First-principles data

PET-OMAD-S (machine-learned potential) run on NTa2 [I4_1/amd] finished: mean atomic volume = 13.1 Å3/atom
r2SCAN run on S2Se3Sn3Te [R3] finished: formation enthalpy = -0.39 eV per atom
PBE run on CuPt-ordered In0.5Ga0.5As, +1% isotropic strain within the (0001) plane (remark: without LO-TO splitting) finished: highest-frequency Γ mode without LO–TO splitting = 232 1/cm
optB88-vdW run on Se5Te3Ti3W [P3m1], at 2 GPa finished: density of electronic states g(E) within roughly 0.4 eV on either side of the Fermi level = 0.571 states/eV per atom
PBE run on ordered SnSe0.5Te0.5 [R-3m] finished: elastic modulus C44 = 43.47 GPa, Poisson's ratio (Hill) = 0.237, longitudinal acoustic velocity (polycrystalline average) = 3.672 km/s, isotropic aggregate VS = 2.155 km/s, Debye temperature ΘD from the average sound velocity = 228.7 K
PBE run on AuCd4CuLi2 [R3m] finished: formation enthalpy = -0.20 eV per atom
PBEsol run on polar orthorhombic O2Zr, -1% isotropic strain within the (001) plane finished: low-frequency dielectric constant = 24.9; vs observed: unstrained O2Zr (phase not stated): static permittivity = 25 (approximate value)
r2SCAN run on CdMg2O6Zn3 [Cm], -2.25% axial strain in the [001] direction finished: lattice parameter along the a axis = 12.10 Å, unit-cell edge length b = 3.328 Å, length of lattice vector c = 7.614 Å, calculated density = 5.058 g/cm³, mean NN distance = 1.979 Å, shortest Cd–neighbor distance in the first coordination shell = 2.153 Å
HSE06@PBE run on ordered GaTe0.25Se0.75 [P3m1], +0.5% isotropic strain within the (0001) plane finished: calculated minimum direct energy gap = 0.966 eV
optB86b-vdW run on HfPt2Te6 [C2/m] (remark: doubtful: it includes the strain energy of another functional's geometry) finished: formation enthalpy = -0.44 eV per atom
PET-OMat-S (machine-learned potential) run on AgAlCu5Sn [R3m] finished: elastic modulus C11 = 182.2 GPa, elastic modulus C12 = 82.51 GPa, elastic modulus C13 = 79.24 GPa, elastic modulus C33 = 104.1 GPa, elastic modulus C44 = 22.96 GPa
PBEsol run on BaMnSb2 [I4/mmm], -0.75% axial strain in the [001] direction finished: maximum site-projected spin moment = 3.608 Bohr magnetons, E_strained − E_unstrained = 0.200 meV atom⁻¹, tension-positive uniaxial stress = -0.329 GPa; vs observed: BaMnSb2 (I4/mmm): ordered moment = 3.95 μB (for Mn, at 4 K, by neutron diffraction, on a single crystal)
GW (G0W0 from PBE) run on HLiNb2O6 [R3], at 6 GPa finished: calculated bandgap = 4.21 eV
PBEsol run on O4SiTi [P6_3mc] (remark: doubtful) finished: orientationally averaged effective hole mass (harmonic average) = 1.767 mₑ
PBE run on rock-salt CNb [Fm-3m] finished: mean atomic volume = 11.3 Å3/atom; vs observed: volume = 11.16 Å³/atom (diffraction)
PBEsol run on ordered Sc0.5In0.5N [R-3m] (remark: without LO-TO splitting) finished: highest-frequency Γ mode without LO–TO splitting = 581 1/cm
PET-OMat-S (machine-learned potential) run on NiV2 [Fm-3m] finished: mean atomic volume = 14.5 Å3/atom
PBEsol run on AlSb [F-43m], -0.5% uniaxial strain along [111] finished: orientationally averaged effective hole mass (harmonic average) = 0.175 mₑ, E_strained − E_unstrained = 0.221 meV atom⁻¹, tension-positive uniaxial stress = -0.450 GPa; vs observed: unstrained AlSb (zincblende, F-43m): hole mass = 0.4 m_e (300 K)
LDA run on In3Ni [P6_3/mmc] (remark: doubtful) finished: density of electronic states g(E) within roughly 0.2 eV on either side of the Fermi level = 0.459 states/eV per atom
PBEsol run on BaO6SnTi2 [P4/mmm] finished: formation enthalpy = -2.79 eV per atom
PBEsol run on Cl12Cs4GaP [R-3m] finished: orientationally averaged effective hole mass (harmonic average) = 2.660 mₑ
LDA run on MoN [P63mc], started as wurtzite (remark: doubtful: it includes the strain energy of another functional's geometry) finished: formation enthalpy = -0.53 eV per atom; vs observed: MoN (phase not stated): formation enthalpy = -17 kcal/mol
LDA run on Mo2Ni9Ti [R3m], +0.5% axial strain in the [0001] direction finished: calculated bandgap = 0.00 eV
PBE run on Mg4N4Zr [P-43m], (001) in-plane biaxial strain of +1.5%, no out-of-plane cell relaxation finished: conduction-band effective mass = 0.37 mₑ